A sheet of Bi5SbTe9 [Cm] (2 layers) was studied in DFT-LDA, where its calculated E_g (direct) equals 0.580 eV.
Within GGA-PBE, the neutral Ag vacancy (6-fold site) in Ag5Pb2O6 [P-31m] (26-atom cell) is found to have an electronic density of states near the Fermi level (within about 0.4 eV) of 0.095 states/eV per atom.
Within MACE-MPA-0 (machine-learned potential), Ti3GeN4O2 [P1] is found to have a V/N of 16 A^3/atom.
The (110) surface of TiAg [P4/nmm] (6.0 Å film) was studied in r²SCAN, where its E_vac − E_F equals 4.1 eV.
In substituting for V in MnV [Pm-3m] (1 in 16) was studied in GGA-PBEsol, where its a equals 2.853 Å, its ⟨d_NN⟩ (dopant site, 8-fold coordination) equals 2.572 Å and its ΔV_atom/V_atom equals 1.835 %.
The neutral In vacancy (next to 1 As and 3 Sb) in In2AsSb [P3m1] (36-atom cell) was studied in GGA-PBEsol, where its mean radial shift ⟨Δr⟩ of the defect's first neighbours (negative if inward) equals -0.521 Å and its largest host-atom relaxation distance equals 0.569 Å.
Within optB88-vdW, a 2D sheet of tungstenite (WS2) [P6_3/mmc] (2 layers) is found to have an IP of 5.5 eV. Measurements on WS2 (R3m) find an ionisation energy of 5.74 eV (film, 1 layer).
Within GGA-PBE, the (010) face of CrAlB3 [Cm] (5.9 Å film) (remark: doubtful) is found to have a calculated band gap of 0.0 eV.
Within PET-MAD-S 1.6 (machine-learned potential), the (100) face of Cu2GaBS4 [I-4] (12.7 Å film) is found to have a surface formation energy of 1.1 J/m².
Within GGA-PBE, a neutral F interstitial in Ca3PbF8 [P4/mmm] (24-atom cell) (remark: doubtful) is found to have a total spin magnetic moment of the cell of 1 Bohr magnetons.
YScN2 [P4/nmm] was studied in PET-MAD-S 1.6+D3(BJ) (machine-learned potential), where its elastic constant C44 equals 136.6 GPa, its VRH Poisson's ratio equals 0.166, its longitudinal wave speed c_L in a polycrystal equals 8.169 km/s, its polycrystalline transverse sound velocity equals 5.168 km/s and its Debye characteristic temperature from elastic data equals 720.5 K.
Within SCAN, a K atom occupying a Ba lattice site in Ba2TaSnO6 [P4/mmm] (25% K) is found to have an electronic density of states near the Fermi level (within about 0.4 eV) of 0.078 states/eV per atom.
Within PBE0@PBE, a sheet of WMoS2Se2 [Pm] (1 layer) is found to have a calculated E_g (direct) of 2.934 eV. When WMoS2Se2 (alloy, P63/mmc) is measured, the optical gap is 1.74 eV (nanostructure, UV-Vis absorbance).
Zr3CN2 [P-3m1] was studied in SevenNet-0 (machine-learned potential), where its modulus of rigidity (Hill average) equals 114.3 GPa, its isotropic Young's modulus in the Voigt–Reuss–Hill (VRH) scheme equals 295.5 GPa, its elastic constant C11 equals 381.8 GPa, its elastic constant C12 equals 154.4 GPa, its elastic constant C13 equals 170.5 GPa and its elastic constant C33 equals 378.2 GPa.
An I atom occupying a Te lattice site in Pb2TeS [P4/mmm] (1 in 8) was studied in GGA-PBEsol, where its substitution energy equals 0.0 eV.
Within GGA-PBEsol, the (11-20) face of MgSiN2 [P3m1] (9.3 Å film) is found to have an IP of 4.7 eV.
Within r²SCAN, the (10-10) face of TiS [P6_3/mmc] (8.3 Å film) is found to have a surface formation energy of 1.2 J/m².
The neutral As vacancy (next to 1 Ga and 3 In) in In3GaP2As2 [P3m1] (32-atom cell) was studied in GGA-PBEsol, where its mean radial shift ⟨Δr⟩ of the defect's first neighbours (negative if inward) equals -0.135 Å and its largest host-atom relaxation distance equals 0.462 Å.
A La atom occupying a Ba lattice site in orthorhombic BaH2 (1 in 8) was studied in PBEsol+D3(BJ) (remark: doubtful: it includes the strain energy of another functional's geometry), where its substitution energy equals 0.5 eV.
Within GGA-PBE, a neutral Si-on-Nb antisite in NbSi3C4 [P3m1] (32-atom cell) is found to have an electronic density of states near the Fermi level (within about 0.4 eV) of 0.193 states/eV per atom.
Cd3Hg3Be2Zn4S12 [Cm] was studied in r²SCAN, where its electron band mass equals 0.17 m_0.
PdAuSn8 [C222] was studied in PET-OMAD-S (machine-learned potential), where its V/N equals 24 A^3/atom.
Within GGA-PBE, tetragonal ZrO2 is found to have a calculated band gap of 4.1 eV. Experimentally, it has a band gap of 5.8 eV (tetragonal).
Within PBE+D3(BJ), a 2D sheet of rhombohedral MoS2 (3 layers) (remark: doubtful) is found to have an IP of 5.3 eV. When MoS2 (2H monolayer, P63/mmc) is measured, the ionisation energy is 6.02 eV (monolayer, UPS).